Computed values

At the r2SCAN level, SiGe3O8 [C2/m] shows an average Si-site bond length (6 nearest neighbors) of 1.798 Å.
According to EV93, InSbGeSe4 [R3m] has an orientationally averaged effective hole mass (harmonic average) of 0.612 m₀.
At the r2SCAN level, HfTi2AlB [P4/mmm] shows a lowest optical-branch frequency at the BZ center (negative for an imaginary mode) of 163.9 cm-1.
According to PET-MAD-S 1.6 (machine-learned potential), TaNb2Mo3 [P4/mmm] has a lowest optical-branch frequency at the BZ center (negative for an imaginary mode) of 75.69 cm-1.
According to SevenNet-0+D3(BJ) (machine-learned potential), Rb2CdF2I2 [I4/mmm] (under biaxial strain of -0.5% in the (001) plane) has an energy relative to the unstrained structure of 0.265 meV per atom and a mean biaxial stress (tension positive) of -0.303 GPa.
At the HSE06 level, BaMnZnF6 [P312] shows a ΔHf of -3.16 eV atom⁻¹.
At the SevenNet-0 (machine-learned potential) level, Na2Li2SnO4 [C2/m] ([100] axis strained uniaxially by +1.5%) shows an energy relative to the unstrained structure of 0.958 meV per atom and a σ (uniaxial, tension positive) of 1.644 GPa.
According to M08-HX, Ga3AlP3As [Amm2] has a computed Eg of 3.91 eV.
At the PBEsol level, Mg3HgO4 [P3m1] shows an atomic volume of 13.1 Å³/atom.
According to MACE-MPA-0 (machine-learned potential), D022 VAl3 (under biaxial strain of +1% in the (110) plane) (remark: without LO-TO splitting) has a maximum zone-center phonon frequency (no LO-TO splitting) of 333 cm-1.
At the PBEsol level, NbTi2AlB [P4/mmm] shows a ΔHf of -0.32 eV atom⁻¹.
According to HSE06, ZnCdO2 [P4/mmm] has a computed minimum vertical band gap of 2.715 eV.
According to mBEEF, LaRuCuB2 [I-4m2] has a ΔHf of -0.23 eV atom⁻¹.
At the HSE06 level, CaGe2Br6 [R-3m] shows a computed minimum vertical band gap of 3.143 eV.
According to r2SCAN, In2GaAlSe4 [C2] (under biaxial strain of +3% in the (001) plane) (remark: without LO-TO splitting) has a maximum zone-center phonon frequency (no LO-TO splitting) of 360 cm-1.
At the r2SCAN level, Pb4SSe2Te [P2/m] (under biaxial strain of -0.8% in the (001) plane) shows an atomic volume of 29.9 Å³/atom.
At the HSE06 level, Y3Si2N3O4 [I-4m2] shows a computed minimum vertical band gap of 3.660 eV and an orientationally averaged effective hole mass (harmonic average) of 0.963 m₀.
According to PET-MAD-S 1.6 (machine-learned potential), Nb2Mo3N5 [P-6m2] has an atomic volume of 10.4 Å³/atom.
At the PBEsol on HSE06 bands+SOC level, N [Immm] shows a direction-averaged μe at 300 K of 10.27 cm²/(V s).
At the PBEsol level, CsNa2Bi [Pmmn] (-1% uniaxial strain along [010]) shows a N(E) within ~0.2 eV of EF of 0.144 states/eV per atom, an energy relative to the unstrained structure of 0.096 meV per atom and a σ (uniaxial, tension positive) of -0.076 GPa.
At the LDA level, W2IrRh [Cmmm] shows an atomic volume of 14.3 Å³/atom.
At the DSH level, Hg6SeSTe4 [C2] shows a computed Eg of 1.65 eV.
At the r2SCAN level, CaZrIr2 [P4/mmm] (-4.5% biaxial strain in the (001) plane, other dimensions held) shows a N(E) within ~0.2 eV of EF of 0.303 states/eV per atom, an energy relative to the unstrained structure of 83.55 meV per atom and a mean biaxial stress (tension positive) of -17.28 GPa.
According to GW (G0W0 from PBE), half-Heusler LiZnAs [F-43m] has a computed Eg of 1.45 eV. As measured, LiZnAs (F-43m) has a band gap of 1.5 eV (direct).
At the PET-OMAD-S (machine-learned potential) level, CdZn4S5 [R3m] (remark: without LO-TO splitting) shows a maximum zone-center phonon frequency (no LO-TO splitting) of 347 cm-1.
According to OFR2, ZrIr7 [Fm-3m] has a N(E) within ~0.2 eV of EF of 0.734 states/eV per atom.
At the HSE06 level, HfTiN2S [I4mm] (under biaxial strain of -0.5% in the (001) plane) shows a lowest optical-branch frequency at the BZ center (negative for an imaginary mode) of 55.18 cm-1.
At the r2SCAN level, NbNiPd [I4mm] (remark: doubtful: differences from other cells or methods may come from unequal k-meshes, smearings or other settings; without LO-TO splitting) shows a maximum zone-center phonon frequency (no LO-TO splitting) of 219 cm-1.
According to PBEsol, HfTiMoPt [I4/mmm] has a bulk modulus of 192 GPa.
According to HLE16, K2TiCl2I4 [C2/m] (remark: doubtful) has a conduction-band effective mass of 2.83 m₀.
According to PBEsol+D3(BJ), Zn5S3TeSe [P1] has a conduction-band effective mass of 0.13 m₀.
According to GAM, cubic Sr2Si [Fm-3m] (+0.8% biaxial strain in the (001) plane) has an atomic volume of 36.6 Å³/atom. When unstrained Sr2Si (Pnma) is measured, the volume is 33.35 Å³/atom (diffraction).